Computed values

With DFT (LDA), we obtain for MgGaAlSe4 in I-4 (at 2 GPa) a calculated smallest direct gap of 2.135 eV.
As measured, PtSe2 (P-3m1) has a volume of 20.18 Å³/atom (diffraction). With optB88-vdW, we obtain for 1T-PtSe2 in P-3m1 a volume of 21 Å^3/atom.